InAl3N4 (11-20) (No. 156), slab thickness = 8.0 Å / DFT (r2SCAN) / IP: 5.43 eV
HfZrN2 (No. 123) / PET-OMat-S (machine-learned potential) / G_VRH: 131.7 GPa / E_VRH: 335.4 GPa / elastic constant C11: 413.2 GPa / elastic constant C12: 208.7 GPa / elastic constant C13: 118.7 GPa / elastic constant C33: 503.5 GPa
Rh2CdSn (110) (No. 225), slab thickness = 6.8 Å / DFT-PBEsol (remark: doubtful) / near-Fermi-level density of states (DOS, window half-width ≈ 0.2 eV): 0.597 states/eV per atom
CoCu (No. 12) / MEAM (force field) / G_VRH: 67.22 GPa / E_VRH: 178.2 GPa
M'-YTaO4 (P2/c), Hf substituting for Y, 25% Hf / DFT (r2SCAN) / total magnetization of the cell: 1 μB / largest single-site spin moment (m_max): 0.611 μB
PdNiSi2 (Pmn21) / SevenNet-0 (machine-learned potential) (remark: doubtful: it relaxed to a cell whose proportions differ from the given one's by over 8%) / cell volume per atom: 13.5 Å³/atom
sinoite (disilicon dinitride oxide), (010) surface, slab thickness = 8.3 Å / PBE0@PBE / theoretical smallest valence-to-conduction band gap at the same k-point: 5.236 eV
AuCrS2 (No. 166) / DFT-PBE / cell volume per atom: 19.4 Å³/atom [measured: AuCrS2 (R3m): volume = 18.78 Å³/atom (diffraction)]
β-silicon nitride / DFT (LDA) / cell parameter a: 7.590 angstrom / lattice parameter c: 2.898 angstrom [measured: a = 7.606 Å (β)]
GeSi3 (100) (No. 12), 12.6 Å thick hydrogen-passivated film / DFT-PBEsol / theoretical energy gap: 0.72 eV
InAl4P5 (R3m), (11-20) surface, 3.9 Å film / PBE+D3(BJ) / EA: 3.93 eV
KNaSbNbO6 (F-43m), neutral Na-on-Nb antisite, 40-atom cell / SCAN (remark: doubtful: the moment doesn't fit the electron count, so bands are partly filled on this k-mesh) / theoretical width of the largest electronic gap close to EF: 2.855 eV / theoretical energy of the lowest unoccupied state relative to the highest occupied state: 0.000 eV